We ran PET-OMat-S (machine-learned potential) on Ag4SrP2 (space group R-3m) and found that its bulk modulus is 66 GPa.

We ran MACE-MPA-0 (machine-learned potential) on Hf₆Mn₃NiIr₂ (space group Immm) and found that its bulk modulus is 162 GPa.

We ran HISS on Mg₄STe₂Se (space group Pm) and found that its bulk modulus is 45 GPa.

We ran PET-OMAD-S (machine-learned potential) on Cu₂InAlTe₂Se₂ (space group P1) and found that its bulk modulus is 57 GPa.

When Al₅Zn (space group P6̄m2) is calculated with PET-MAD-S 1.6 (machine-learned potential), the bulk modulus is 82 GPa.

We ran PBEsol on TiTe₃ (space group P4/mmm) and found that its bulk modulus is 59 GPa.

We ran SevenNet-l3i5 (machine-learned potential) on TiCu3Zn4 (space group P4/mmm) (remark: doubtful: it relaxed to a cell whose proportions differ from the given one's by over 8%) and found that its bulk modulus is 115 GPa.

When SnZnSe2 (space group P63mc) is calculated with rVV10, the bulk modulus is 36 GPa.

We ran PET-OMat-S (machine-learned potential) on Rb₂PbSb₂ (space group Ibam) and found that its bulk modulus is 12 GPa.

We ran PBEsol on CsRhSe2 (space group R-3m) and found that its bulk modulus is 59 GPa.

When MgTiO3 (space group C2/m) is calculated with PET-MAD-S 1.6 (machine-learned potential), the bulk modulus is 116 GPa. As measured, MgTiO3 (R-3) has a bulk modulus of 161 GPa (single crystal, high-pressure single-crystal X-ray diffraction).

When Al₂TeSe₄ (space group I4/m) is calculated with LDA, the bulk modulus is 36 GPa.

When LaClBrI (space group R3m) is calculated with PET-MAD-S 1.6+D3(BJ) (machine-learned potential), the bulk modulus is 26 GPa.

When YGe2TaO8 (space group I-4) is calculated with PET-MAD-S 1.6 (machine-learned potential), the bulk modulus is 213 GPa.

We ran HSEsol on BaAuSn (space group P6₃/mmc) and found that its bulk modulus is 48 GPa.

When LiCuAl₂SeTe₃ (space group P1) is calculated with PBEsol, the bulk modulus is 45 GPa.

We ran PET-OMat-S (machine-learned potential) on AgZn₂AlTe₄ (space group I4̄2m) and found that its bulk modulus is 42 GPa.

When HfTa₂NbC₄ (space group Pmm2) is calculated with PET-OMAD-S (machine-learned potential), the bulk modulus is 280 GPa.

We ran PBEsol on LaNi2Sn (space group R-3m) and found that its bulk modulus is 87 GPa.

We ran PET-OMAD-S (machine-learned potential) on HfAu (space group P4/nmm) and found that its bulk modulus is 144 GPa.

When MgSe₂ (space group Pnnm) is calculated with PBEsol, the bulk modulus is 53 GPa.

We ran PET-OMAD-S (machine-learned potential) on MgNiAl2 (space group Cmcm) and found that its bulk modulus is 86 GPa.

We ran PBEsol on Zn₃V₂O₈ (space group P1̄) and found that its bulk modulus is 72 GPa. In the lab, Zn3V2O8 (kagome staircase) shows a bulk modulus of 120 GPa (powder, 298 K, XRD compression).

We ran HSE06+D3(BJ) on TiNbSe₄ (space group P3̄m1) and found that its bulk modulus is 53 GPa.

We ran MACE-MPA-0 (machine-learned potential) on Ti₆C₅ (space group C2/m) and found that its bulk modulus is 224 GPa.

When InGa₃BBi₅ (space group R3m) is calculated with PET-OMat-S (machine-learned potential), the bulk modulus is 37 GPa.

When Mg₂Sc₆N (space group Fm3̄m) is calculated with PBEsol, the bulk modulus is 65 GPa.

When NaLi₂Nb₃O₆ (space group Cm) is calculated with PBEsol, the bulk modulus is 156 GPa.

We ran PBEsol on Cd₂SnSiP₄ (space group I4̄2m) and found that its bulk modulus is 73 GPa.

When MgZr2O5 (space group Cmcm) is calculated with PBEsol, the bulk modulus is 151 GPa.

When ordered Sr₀.₇₅Ca₀.₂₅S (space group Pm3̄m) is calculated with MACE-MPA-0 (machine-learned potential), the bulk modulus is 51 GPa.

We ran PBEsol on PtAlO₄ (space group Cmmm) and found that its bulk modulus is 230 GPa.